Calculated properties

formula & symmetry & measured & functional & result \\
\hline
Rb2LiSn4 & #2 & - & DFT-r2SCAN & formation enthalpy -0.3 eV/atom \\
Cu$_{2}$KNaSe$_{2}$ & P$\bar{3}$m1, no. 164 & - & DFT-r2SCAN & volume per atom 22 Å3/atom \\
GaLa$_{4}$Zn$_{2}$ & R$\bar{3}$m, no. 166 & - & DFT-r2SCAN & nearest-neighbour La–Zn distance 3.15 angstrom; nearest-neighbour La–Ga distance 3.26 angstrom \\
As$_{3}$Ba$_{2}$Pd$_{3}$ & Immm, no. 71 & - & DFT-r2SCAN & mean atoms-in-molecules (AIM) charge on Ba 1.31 e; mean atoms-in-molecules (AIM) charge on Pd -0.36 e; mean atoms-in-molecules (AIM) charge on As -0.52 e \\
AlCuRu & Cmmm, no. 65 & - & DFT-r2SCAN & avg. Bader vol. (Ru) 20.8 Å3; avg. Bader vol. (Cu) 12.3 Å3; avg. Bader vol. (Al) 5.4 Å3 \\
double perovskite strontium nickel molybdate & I4/m, no. 87 & Néel temperature = 71 K & r2SCAN+U & Néel temperature 43 K; mean-field transition temperature T$_{MF}$ 59 K; T$_{CW}$ -75 K; spin-wave bandwidth 17 meV; highest magnon speed 12 km s⁻¹ \\
YPd2CuAl4 & R-3m & - & DFT-r2SCAN & electronic DOS at the Fermi energy 0.33 per eV per atom \\
O$_{6}$Pm$_{2}$Rb$_{3}$Sm & C2/m, no. 12 & - & DFT-r2SCAN & energy separation ΔE to the next valence band 0.00 eV \\
Al$_{4}$As$_{4}$CdS & R3m, no. 160 & - & DFT-r2SCAN & bulk modulus B 73 GPa \\
YPdSb2 & P4/nmm & - & DFT-r2SCAN & volume per atom 24 Å3/atom \\
Mn2Rh5SiB2 & P4/mbm & - & DFT-r2SCAN & V$_{zz}$ at the B nucleus 0.12 ×10²¹ V/m²; asymmetry parameter of the electric field gradient at B 0.99; B quadrupolar coupling constant C$_{Q}$ (absolute value) 0.119 MHz; highest nuclear quadrupole resonance frequency of boron 0.069 MHz \\
Hf$_{3}$MoV$_{8}$ & P3m1, no. 156 & - & DFT-r2SCAN & V$_{zz}$ at the Mo nucleus -0.39 ×10²¹ V/m²; asymmetry parameter of the electric field gradient at Mo 0.00; Mo quadrupolar coupling constant C$_{Q}$ (absolute value) 0.205 MHz; highest nuclear quadrupole resonance frequency of molybdenum 0.061 MHz \\
Mn$_{2}$Te$_{4}$Ti & C2/m, no. 12 & - & DFT-HSE06 & calculated band gap 0.0 eV \\
Ag$_{3}$O$_{4}$Sr & Pm$\bar{3}$n, no. 223 & - & DFT-r2SCAN & imaginary part of the interband dielectric function at 3 eV 5.2; imaginary part of the interband dielectric function at 5 eV 4.7 \\
triplite-type Co$_{2}$FO$_{4}$P & - & - & r2SCAN+U & maximum spin moment within an atomic sphere 2.63 μ_B; mean spin-splitting energy over the uppermost 1 eV of the occupied bands 0.025 eV; mean spin-splitting energy over the first 1 eV of the unoccupied bands 0.009 eV; energy by which the best altermagnetic configuration is favored over the best non-altermagnetic one -0.5 meV per magnetic atom \\
MnS$_{4}$Ti & P2/m, no. 10 & - & r2SCAN+rVV10 & volume per atom 19 Å3/atom \\
Cu$_{4}$F$_{12}$KLi$_{3}$ & C2/m, no. 12 & - & r2SCAN shifted to the HSE06 gap & direct absorption onset at α = 1 μm⁻¹ 4.55 eV; calculated onset energy in excess of the band gap E$_{g}$ 0.08 eV; direct absorption onset at α = 10 μm⁻¹ 4.70 eV; 589 nm absorption coefficient due to k-conserving transitions 0.00 per μm; η$_{max}$ of an ideal 0.5 μm thick solar cell (direct transitions only) 0.0 % \\
petedunnite (CaZnSi2O6) & C2/c & refractive index = 1.72 (powder, at 589 nm, middle principal value, optical microscopy) & r2SCAN shifted to the HSE06 gap & long-wavelength index of refraction 1.70; ε$_{∞}$ 2.89; RI at 589 nm 1.71; long-wavelength refractive-index anisotropy 0.032; Δn at 589 nm 0.033; Abbe no. 72 \\
PdPt$_{4}$Zn & P$\bar{1}$, no. 2 & - & DFT-r2SCAN & (ρλ)_max (worst transport axis) 13.4 ×10⁻¹⁶ Ω m² \\
AuPSr$_{2}$ & R$\bar{3}$m, no. 166 & - & r2SCAN+rVV10 & m$_{e}$* 0.28 m_0 \\
MgSc$_{6}$Zr & P4/mmm, no. 123 & - & DFT-r2SCAN & ħω_p 1.57 eV; rms band velocity at the Fermi level 1.27 ×10⁵ m/s; ρ$_{0λ}$ product 28.4 ×10⁻¹⁶ Ω m²; ħω_p,min 1.06 eV; plasma frequency along the direction where it is highest 1.78 eV; ρ$_{0λ}$ along the best axis 22.9 ×10⁻¹⁶ Ω m² \\
Nb$_{2}$SiV$_{3}$ & P6$_{3}$/mmc, no. 194 & - & DFT-r2SCAN & volume per atom 15 Å3/atom \\
Mn5FeCo4 & P4/mmm & - & DFT-r2SCAN & electronic DOS at the Fermi energy 0.65 per eV per atom \\
Sr2AgZn & P21/m & - & DFT-r2SCAN & formation enthalpy -0.2 eV/atom \\